Calculated properties

Crystal	Symmetry	System	Method	Remark	Result	experiment
Ge4SSe3	Pm	B substituting for Ge (site 3 of 4), 1 in 16	LDA	-	calculated maximum gap around the Fermi energy 0.612 eV; calculated ε(lowest unoccupied) − ε(highest occupied) 0.000 eV	GeS0.25Se0.75 (alloy, Pnma): band gap = 1.27 eV (nanostructure, diffuse reflectance)
AlGaO3	#161	Al_Ga^{×} defect, 40-atom cell	GGA-PBE	-	calculated maximum gap around the Fermi energy 4.181 eV; calculated ε(lowest unoccupied) − ε(highest occupied) 4.181 eV	AlGaO3 (alloy, R-3c): band gap = 6.45 eV (film, XPS energy-loss onset)
HfZrSi2O8	#119	V_O^{×} defect (site 1 of 2), 36-atom cell	GGA-PBE	-	calculated maximum gap around the Fermi energy 2.850 eV; calculated ε(lowest unoccupied) − ε(highest occupied) 2.850 eV	-
w-BN	#186	S_N defect, 1 in 18	PBE0	-	calculated maximum gap around the Fermi energy 5.098 eV; calculated ε(lowest unoccupied) − ε(highest occupied) 0.000 eV	undoped BN (hexagonal layered, P63/mmc): band gap = 6.08 eV (two-photon excitation spectroscopy)
CdSnS3	#148	-	B3LYP	-	calculated maximum gap around the Fermi energy 1.607 eV; calculated ε(lowest unoccupied) − ε(highest occupied) 1.607 eV	-
GaAl6As7	#8	V_As^{×} defect (site 3 of 7), 42-atom cell	PBE+D4	doubtful	calculated maximum gap around the Fermi energy 0.447 eV	-
Al2SeS	#187	Al_S^{×} defect, 72-atom cell	HSE	-	calculated maximum gap around the Fermi energy 0.539 eV; calculated ε(lowest unoccupied) − ε(highest occupied) 0.412 eV; cell spin magnetic moment 1 μB; max. atomic spin moment ms 0.057 μB	-
Cd5ZnS6	#156	Se_S defect (site 3 of 6), 1 in 18	PW91	-	calculated maximum gap around the Fermi energy 1.128 eV; calculated ε(lowest unoccupied) − ε(highest occupied) 1.128 eV	-
InGaO3	#161	-	GGA-PBEsol	-	calculated maximum gap around the Fermi energy 1.718 eV; calculated ε(lowest unoccupied) − ε(highest occupied) 1.718 eV	InGaO3 (β-Ga2O3 type, C2/m): band gap = 3.3 eV (approximate)
GeSi3	#187	-	LDA	-	calculated maximum gap around the Fermi energy 0.333 eV; calculated ε(lowest unoccupied) − ε(highest occupied) 0.333 eV	-
NbWReS6	-	sheet	HSE06@PBE	-	calculated maximum gap around the Fermi energy 1.841 eV; calculated ε(lowest unoccupied) − ε(highest occupied) 1.841 eV	-
Mo2Se3Te	#156	Mo_Se^{×} defect (site 1 of 3), 24-atom cell	HSE	-	calculated maximum gap around the Fermi energy 0.742 eV; calculated ε(lowest unoccupied) − ε(highest occupied) 0.742 eV; cell spin magnetic moment 2 μB; max. atomic spin moment ms 2.039 μB	Mo2Se3Te (alloy, P63/mmc): optical gap = 1.42 eV (1 layer, photoluminescence peak)
rutile NiF2	-	V_F^{×} defect, 24-atom cell	LDA+U	doubtful	calculated maximum gap around the Fermi energy 1.851 eV	undoped NiF2 (P42/mnm): band gap = 9.0 eV
Mg2TiGeO6	R3	Au substituting for Mg (site 1 of 2), 1 in 8	rSCAN	doubtful	calculated maximum gap around the Fermi energy 1.153 eV	-
cubic Y2O3	-	-	WC	-	calculated maximum gap around the Fermi energy 4.140 eV; calculated ε(lowest unoccupied) − ε(highest occupied) 4.140 eV	band gap = 5.6 eV (approximate)
InGa2AlO6	#146	-	LDA	-	calculated maximum gap around the Fermi energy 2.291 eV; calculated ε(lowest unoccupied) − ε(highest occupied) 2.291 eV	-
SiS2	-	2D sheet	HSE06@PBE	-	calculated maximum gap around the Fermi energy 2.781 eV; calculated ε(lowest unoccupied) − ε(highest occupied) 2.781 eV	-
Ge7Si3	#8	Ge_Si^{×} defect (site 2 of 3), 30-atom cell	GGA-PBEsol	-	calculated maximum gap around the Fermi energy 0.330 eV; calculated ε(lowest unoccupied) − ε(highest occupied) 0.330 eV	-
RuAl2	#70	Si_Al defect, 25% Si	GGA-PBEsol	-	calculated maximum gap around the Fermi energy 0.476 eV; calculated ε(lowest unoccupied) − ε(highest occupied) 0.000 eV	undoped RuAl2 (Fddd): band gap = 0.3 eV (polycrystal, 95% dense, Arrhenius fit of resistivity above 500 K)
CsKNiF6	#216	-	GGA-PBEsol	-	calculated maximum gap around the Fermi energy 1.643 eV; calculated ε(lowest unoccupied) − ε(highest occupied) 1.643 eV	-
LiBiCl6	#148	Na_Li defect, 1 in 4	HSE06@PBE	-	calculated maximum gap around the Fermi energy 4.643 eV; calculated ε(lowest unoccupied) − ε(highest occupied) 1.809 eV	-
ScInSi2O7	#5	Li_i^{×} defect, 33-atom cell	GGA-PBE	-	calculated maximum gap around the Fermi energy 2.699 eV; calculated ε(lowest unoccupied) − ε(highest occupied) 0.000 eV	-
GaAlB4N6	#156	Al_Ga^{×} defect, 48-atom cell	PBE+D3(BJ)	-	calculated maximum gap around the Fermi energy 3.383 eV; calculated ε(lowest unoccupied) − ε(highest occupied) 3.383 eV	-
Rb4GaVF12	#164	neutral vanadium interstitial, 36-atom cell	GGA-PBEsol	-	calculated maximum gap around the Fermi energy 1.500 eV; calculated ε(lowest unoccupied) − ε(highest occupied) 0.000 eV	-